DFT results

| Formula | Symmetry | System | measured | Method | Remark | Result |
|---|---|---|---|---|---|---|
| ordered LiTa0.5Nb0.5O3 | C2/m | -1.2% axial strain in the [100] direction | - | HSE06@PBE | - | calculated lowest direct bandgap 5.801 eV |
| antiperovskite Na3OCl | - | keeping the Na3OBr lattice | - | r2SCAN | - | electron effective mass 0.38 m_e |
| TaNb3CN3 | R3m | - | - | MS2 | doubtful: it includes the strain energy of another functional's geometry | formation energy from the elements -0.94 eV atom⁻¹ |
| ordered Si2.5Ge0.5N4 | Pm | -0.75% equibiaxial strain in (001) | - | PBE | - | d_max from Si to its first coordination shell 1.764 angstrom; out-of-plane strain ε⊥ for the (001) orientation 0.537 % |
| In2NP | P3m1 | ε = +1.6% along [1-100], all other strain components zero | - | MACE-MPA-0 (machine-learned potential) | - | strain-induced change in total energy 2.052 meV atom⁻¹; σ (uniaxial, tension positive) 1.973 GPa |
| ordered SrZr0.5Hf0.5O3 | P4/mbm | - | - | PBEsol | - | crystallographic density Dx 6.592 g cm⁻³; average nearest-neighbor distance ⟨dNN⟩ 2.180 angstrom; cell length a 5.729 angstrom; unit-cell edge length c 8.302 angstrom |
| rhombohedral Bi2Se3 | - | pressure: 3 GPa | Bi2Se3 (trigonal layered, R-3m) at ambient pressure: band gap = 0.2 eV (optical measurement) | PBE+D3(BJ) | doubtful: the gap is so narrow that the bands may be crossed or inverted | calculated lowest direct bandgap 0.034 eV |
| NbRhCoAg | Pmmm | +2% equibiaxial strain in (001) | - | r2SCAN | - | cell length a 3.606 angstrom; cell parameter along the b axis 4.099 angstrom; unit-cell edge length c 3.966 angstrom; crystallographic density Dx 10.27 g cm⁻³; average nearest-neighbor distance ⟨dNN⟩ 2.680 angstrom; min. Ag–1NN distance 2.680 angstrom |
| MgP2TiTe6 | C2 | - | - | PBE+D3(BJ) | not the ground state | net spin moment 0.06 μB per atom |
| CrTiNbN3 | P-3m1 | - | - | PBEsol | - | cell length a 3.009 angstrom; unit-cell edge length c 14.41 angstrom; crystallographic density Dx 6.903 g cm⁻³; average nearest-neighbor distance ⟨dNN⟩ 2.096 angstrom |
| GaNbS2Se2 | P3m1 | - | - | PBE | doubtful: it includes the strain energy of another functional's geometry | formation energy from the elements -0.50 eV atom⁻¹ |
| GeSi2O6 | C2 | keeping the ZrSi2O6 lattice | - | PBEsol | - | calculated lowest direct bandgap 3.598 eV |
| ordered ZnSe0.4Te0.6 | R3m | -3.6% equibiaxial strain in (0001), other strain components zero | - | Stillinger-Weber (force field) | - | strain-induced change in total energy 48.86 meV atom⁻¹; average in-plane stress (tensile positive) -9.752 GPa |
| TiSi3O8 | Immm | - | - | rigid-ion Morse (force field) | - | volume 8.9 Å³ per atom |
| ilmenite TiFeO3 | R-3 | - | volume = 10.53 Å³/atom (diffraction) | PBE | - | volume 10.5 Å³ per atom |
| ZnGeO3 | C2/c | +1.2% axial strain in the [001] direction | - | PET-OMat-S (machine-learned potential) | - | volume 12.6 Å³ per atom |
| VSSe | - | freestanding sheet | - | PBEsol | - | D(E) averaged from about 0.2 eV below to about 0.2 eV above EF 0.492 states/eV per atom; near-EF spin polarization -10.54 %; mean 2D Young's modulus 88.19 N/m; max. atomic spin moment ms 0.725 μ_B |
| WMo5N6 | C2/m | - | - | PET-OMAD-S (machine-learned potential) | - | lowest ω_opt(Γ) (< 0 if imaginary) 124.2 cm-1 |
| KLiSnN2 | P-4m2 | -1% equibiaxial strain in (100) | - | PBEsol | - | unit-cell edge length c 6.156 angstrom; crystallographic density Dx 3.824 g cm⁻³; average nearest-neighbor distance ⟨dNN⟩ 2.228 angstrom; min. Li–1NN distance 2.091 angstrom; d_max from Li to its first coordination shell 2.106 angstrom; out-of-plane strain ε⊥ for the (100) orientation 0.504 % |
| W2MoS4Se2 | P3m1 | -2% axial strain in the [0001] direction | - | PBE+D3(BJ) | - | calculated lowest direct bandgap 1.380 eV |
| Rb3MnF6 | P-1 | - | - | PBE+U | - | max. atomic spin moment ms 3.820 μ_B |
| Mg2HgSeTe2 | P3m1 | - | - | WC | - | c13 28.82 GPa; c33 59.74 GPa; c44 9.61 GPa; Hill-averaged Poisson ratio 0.366; longitudinal sound velocity vl (polycrystalline) 3.378 km/s; vt (polycrystal) 1.555 km/s |
| Au4V2O7 | P-3m1 | - | - | WC | doubtful | D(E) averaged from about 0.4 eV below to about 0.4 eV above EF 0.344 states/eV per atom |
| SnSi4Ge5 | I-4 | -0.8% uniaxial strain along [001] | - | PBEsol | - | hole effective mass (harmonic mean over directions) 0.137 m_e; strain-induced change in total energy 0.454 meV atom⁻¹; σ (uniaxial, tension positive) -0.766 GPa |